DFT results

At the r2SCAN meta-GGA level, La2Zn3InAl4 in Amm2 shows a Debye temperature Θ_D from the average sound velocity of 328.1 K.
At the HSE06 hybrid DFT level, BaSrPdGa in R3m shows a Debye temperature Θ_D from the average sound velocity of 94.01 K.
According to HSE06 hybrid DFT, CaTeF6 in C2/m has a Debye temperature Θ_D from the average sound velocity of 299.4 K.
According to r2SCAN meta-GGA, CaPbTi2O6 in Amm2 has a Debye temperature Θ_D from the average sound velocity of 419.6 K.
According to DFT (PBEsol), HfTiNS in R3m has a Debye temperature Θ_D from the average sound velocity of 530.1 K.
At the DFT (PBEsol) level, W2RuNi in Pmm2 shows a Debye temperature Θ_D from the average sound velocity of 373.1 K.
At the DFT (PBEsol) level, Ti3Ru4Cu in Pmmm shows a Debye temperature Θ_D from the average sound velocity of 444.1 K.
According to SevenNet-0 (machine-learned potential), WAuSe4 in P2/m (remark: doubtful: it relaxed to a cell whose proportions differ from the given one's by over 8%) has a Debye temperature Θ_D from the average sound velocity of 131.1 K.
At the HSE06 hybrid DFT level, Sc3InB4 in Pmmm shows a Debye temperature Θ_D from the average sound velocity of 702.8 K.
According to N12, SrMg2H6 in P4/mmm has a Debye temperature Θ_D from the average sound velocity of 509.6 K.
According to PBEsol+D3(BJ)-ATM, CaCdNH in P6_3mc has a Debye temperature Θ_D from the average sound velocity of 408.7 K.
According to DFT (PBEsol), Ta4CuAu2 in Cmmm has a Debye temperature Θ_D from the average sound velocity of 310.4 K.
According to DFT (PBEsol), ordered Na0.5Li0.5BeSb in P-3m1 has a Debye temperature Θ_D from the average sound velocity of 298.5 K.
At the HSE06 hybrid DFT level, Ca2O2Cl3 in C2/m shows a Debye temperature Θ_D from the average sound velocity of 253.5 K.
According to DFT (PBEsol), Hf2MoNi in P4/mmm has a Debye temperature Θ_D from the average sound velocity of 287.4 K.
At the r2SCAN meta-GGA level, barium metastannate (BaSnO3) in Cmcm shows a Debye temperature Θ_D from the average sound velocity of 431.6 K. Experiment gives BaSnO3 (Pm-3m) a Debye temperature of 522 K (polycrystal, 95% dense, from elastic constants, ultrasonic pulse-echo sound speeds).
According to DFT (PBEsol), CuAl3P2S2 in P-4m2 has a Debye temperature Θ_D from the average sound velocity of 456.3 K.
At the DFT (PBEsol) level, Tl2SnPbBr6 in R3 shows a Debye temperature Θ_D from the average sound velocity of 89.36 K.
At the r2SCAN meta-GGA level, ordered Ge0.5Si0.5O2 in C222_1 shows a Debye temperature Θ_D from the average sound velocity of 408.7 K.
According to rev-vdW-DF2, WPt2Cu in P4/mmm has a Debye temperature Θ_D from the average sound velocity of 335.3 K.
According to PET-OMat-S (machine-learned potential), CGe7 in Pmm2 has a Debye temperature Θ_D from the average sound velocity of 366.9 K.
According to DFT (PBEsol), TiCu2Ge in P4/mmm has a Debye temperature Θ_D from the average sound velocity of 405.6 K.
At the DFT (PBEsol) level, V4Au3 in P6/mmm shows a Debye temperature Θ_D from the average sound velocity of 312.7 K.
At the N12 level, Al3As2Bi in Imm2 shows a Debye temperature Θ_D from the average sound velocity of 304.8 K.
At the DFT (PBEsol) level, SrMg2Cu in R3m shows a Debye temperature Θ_D from the average sound velocity of 226.8 K.
At the PET-OMAD-S (machine-learned potential) level, potassium metatantalate (KTaO3) in R-3 shows a Debye temperature Θ_D from the average sound velocity of 315.7 K. Experiment gives KTaO3 (cubic perovskite, Pm-3m) a Debye temperature of 594 K (from elastic constants, low-temperature limit).
At the PET-OMat-S (machine-learned potential) level, ordered In0.5Al0.5BSb2 in Pmm2 shows a Debye temperature Θ_D from the average sound velocity of 269.8 K.
At the DFT (PBEsol) level, BaYAgSe3 in Cmcm shows a Debye temperature Θ_D from the average sound velocity of 228.3 K.
At the r2SCAN meta-GGA level, Sr3SSe2 in P-3m1 shows a Debye temperature Θ_D from the average sound velocity of 291.1 K.
According to DFT (PBEsol), WAl2Cu in P4/mmm has a Debye temperature Θ_D from the average sound velocity of 354.7 K.
At the HSE06 hybrid DFT level, NbRuRhAl in I-4m2 shows a Debye temperature Θ_D from the average sound velocity of 472.9 K.
At the DFT (PBEsol) level, V2MoIr in P4/mmm shows a Debye temperature Θ_D from the average sound velocity of 407.3 K.